First-principles data

## double perovskite Ba2CaOsO6
DFT-PBE results
lattice constant a: 8.440 Å
density: 6.640 g/cm³
mean distance to the nearest neighbour: 2.182 Å
shortest distance between two atoms: 1.937 Å
observed: a = 8.362 Å (B-site ordered cubic double perovskite, powder, 280 K, Rietveld refinement)

## monoclinic K2TaNbO6 in #5, Cl_O (site 1 of 5), 1 in every 18 substituted
DFT-PBEsol results
lattice constant a: 8.360 Å
lattice constant b: 7.937 Å
lattice constant c: 3.970 Å
mean distance from the doped site to its 2 nearest neighbours: 2.462 Å
change in volume per atom: 3.467 %

## monoclinic B3Al2As5 in #5, Ge_B (site 2 of 2), with 11.1% germanium
DFT-PBE results
lattice constant a: 11.45 Å
lattice constant b: 5.256 Å
lattice constant c: 8.178 Å
mean distance from the doped site to its 4 nearest neighbours: 2.453 Å
change in volume per atom: 3.321 %

## orthorhombic CdHgZn2Se2Te2 in #25
DFT-PBEsol results
lattice constant a: 4.267 Å
lattice constant b: 8.624 Å
lattice constant c: 6.113 Å
density: 6.324 g/cm³
mean distance to the nearest neighbour: 2.566 Å
mean distance from Cd to its 4 nearest neighbours: 2.713 Å

## SrCd in Pm-3m, Zr substituting for Sr, 3.7% Zr
DFT-r2SCAN results
lattice constant a: 4.013 Å
mean distance from the doped site to its 8 nearest neighbours: 3.120 Å
change in volume per atom: -2.056 %

## tetragonal HfCoNiSi2 in #119
DFT-PBEsol results
lattice constant a: 3.683 Å
lattice constant c: 9.646 Å

## monoclinic InGa4AlN6 in #8, O_N (site 3 of 4), 1 in every 18 substituted
DFT-PBE results
lattice constant a: 5.668 Å
lattice constant b: 9.802 Å
lattice constant c: 5.319 Å
mean distance from the doped site to its 4 nearest neighbours: 2.056 Å
change in volume per atom: 0.940 %

## Fe3Al in Fm-3m, Sn substituting for Al, 25% Sn
DFT-PBEsol results
lattice constant a: 5.744 Å
mean distance from the doped site to its 8 nearest neighbours: 2.553 Å
change in volume per atom: 3.107 %

## orthorhombic HfNF in #31
DFT-PBE results
lattice constant a: 3.327 Å
lattice constant b: 4.978 Å
lattice constant c: 5.072 Å
density: 8.362 g/cm³
mean distance to the nearest neighbour: 2.122 Å
shortest distance between two atoms: 2.031 Å

## cubic GeC7 in #215, P_Ge, 1 in every 8 substituted
DFT (LDA) results
lattice constant a: 3.811 Å
mean distance from the doped site to its 4 nearest neighbours: 1.719 Å
change in volume per atom: -0.704 %

## orthorhombic MgZnF4 in #65, In_Zn, 1 in every 4 substituted
DFT-PBE results
lattice constant a: 6.851 Å
lattice constant b: 6.833 Å
lattice constant c: 3.186 Å
mean distance from the doped site to its 6 nearest neighbours: 2.257 Å
change in volume per atom: 5.589 %

## trigonal Sn3S2Se4 in #156, Cl_S (site 2 of 2), with 12.5% chlorine
PBE+D3(BJ) results
lattice constant a: 3.795 Å
lattice constant c: 18.00 Å
mean distance from the doped site to its 3 nearest neighbours: 2.799 Å
change in volume per atom: 1.622 %

## tetragonal Hf3Ge2 in #127
DFT-PBEsol results
lattice constant a: 7.101 Å
lattice constant c: 3.650 Å
density: 12.29 g/cm³
mean distance to the nearest neighbour: 2.687 Å
shortest distance between two atoms: 2.620 Å
observed: a = 7.06, c = 3.72 Å (U3Si2 type)

## HfTiSi4 in P21/m
DFT-PBEsol results
lattice constant a: 7.166 Å
lattice constant b: 3.596 Å
lattice constant c: 7.182 Å

## Al3InN4 in Pm-3m, Ti substituting for In, 1 in 4
DFT-PBE results
lattice constant a: 4.254 Å
mean distance from the doped site to its 6 nearest neighbours: 2.065 Å
change in volume per atom: -2.127 %

## Nb2CS2 in R-3m, Ta substituting for Nb, 12.5% Ta
PBE+D3(BJ) results
lattice constant a: 3.252 Å
lattice constant c: 25.00 Å
mean distance from the doped site to its 6 nearest neighbours: 2.344 Å
change in volume per atom: 0.159 %

## hexagonal WTaS4 in #187, Cl_S (next to 3 W), 1 in every 16 substituted
PBE+D3(BJ) results
lattice constant a: 3.224 Å
lattice constant c: 11.90 Å
mean distance from the doped site to its 3 nearest neighbours: 2.485 Å
change in volume per atom: -1.327 %

## orthorhombic TiTaSi2 in #71, Nb_Ti, 1 in every 8 substituted
DFT-PBEsol results
lattice constant a: 3.539 Å
lattice constant b: 4.494 Å
lattice constant c: 7.488 Å
mean distance from the doped site to its 12 nearest neighbours: 2.814 Å
change in volume per atom: 0.574 %

## cubic Ga8P7As in #216, Si_P (site 2 of 2), with 14.3% silicon
DFT-PBE results
lattice constant a: 11.11 Å
mean distance from the doped site to its 4 nearest neighbours: 2.395 Å
change in volume per atom: 1.062 %

## orthorhombic MgAg2 in #71, Li_Mg, 1 in every 9 substituted
DFT (LDA) results
lattice constant a: 3.159 Å
lattice constant b: 3.591 Å
lattice constant c: 8.710 Å
mean distance from the doped site to its 12 nearest neighbours: 2.833 Å
change in volume per atom: -0.632 %

## Ta2VB6 in R-3m
DFT-PBE results
lattice constant a: 5.316 Å
lattice constant c: 9.750 Å

## galena (PbS)
DFT-PBE results
lattice constant a: 6.004 Å
observed: a = 5.92 Å (NaCl type, 298 K)

## trigonal Ge3Si in #156, Al_Ge (site 2 of 6), 1 in every 24 substituted
DFT-PBE results
lattice constant a: 4.013 Å
lattice constant c: 13.21 Å
mean distance from the doped site to its 4 nearest neighbours: 2.453 Å
change in volume per atom: 0.363 %

## 1T-CrTe2
rev-vdW-DF2 results
lattice constant a: 3.796 Å
lattice constant c: 6.059 Å
density: 6.748 g/cm³
mean distance to the nearest neighbour: 2.683 Å
mean spacing of the layers: 6.059 Å
observed: a = 3.79, c = 6.1 Å (1T, quoted from earlier experiment)

## tetragonal SnCuO2 in #99, Al_Cu, 1 in every 8 substituted
PBE+D3(BJ) results
lattice constant a: 3.832 Å
lattice constant c: 4.245 Å
mean distance from the doped site to its 4 nearest neighbours: 1.837 Å
change in volume per atom: 3.473 %

## tetragonal Ga4AlP5 in #119, Ge_P (site 2 of 3), with 10% germanium
DFT-PBEsol results
lattice constant a: 3.834 Å
lattice constant c: 27.83 Å
mean distance from the doped site to its 4 nearest neighbours: 2.440 Å
change in volume per atom: 1.395 %

## monoclinic ScAl3N4 in #8
DFT-PBE results
lattice constant a: 21.09 Å
lattice constant b: 3.224 Å
lattice constant c: 5.640 Å

## trigonal InGa4AlSb6 in #156, Zn_Ga (site 4 of 4), 1 in every 12 substituted
DFT-PBE results
lattice constant a: 4.444 Å
lattice constant c: 21.78 Å
mean distance from the doped site to its 4 nearest neighbours: 2.673 Å
change in volume per atom: -0.402 %

## trigonal CdHg2SeTe2 in #156, Sb_Se, 1 in every 4 substituted
DFT-PBEsol results
lattice constant a: 4.537 Å
lattice constant c: 11.08 Å
mean distance from the doped site to its 4 nearest neighbours: 2.724 Å
change in volume per atom: 1.015 %

## monoclinic InGa2Al3P6 in #8
DFT-PBEsol results
lattice constant a: 14.52 Å
lattice constant b: 3.900 Å
lattice constant c: 9.292 Å
density: 3.417 g/cm³
mean distance to the nearest neighbour: 2.370 Å
β of the conventional cell: 105.8 °

## In2Ga2SeSTe2, 2D form
DFT-PBE results
lattice constant a: 4.063 Å
mean distance to the nearest neighbour: 2.632 Å
height between the outermost atoms: 5.235 Å
mean distance from Se to its 3 nearest neighbours: 2.682 Å
mean distance from S to its 3 nearest neighbours: 2.574 Å

## ZrTiO4 in Pmn21
DFT-PBE results
lattice constant a: 3.933 Å
lattice constant b: 6.281 Å
lattice constant c: 9.355 Å
density: 2.918 g/cm³
mean distance to the nearest neighbour: 1.900 Å
shortest distance between two atoms: 1.803 Å
observed: ZrTiO4 (orthorhombic, Pbcn): density 5.15 g/cm³ (theoretical density from unit cell)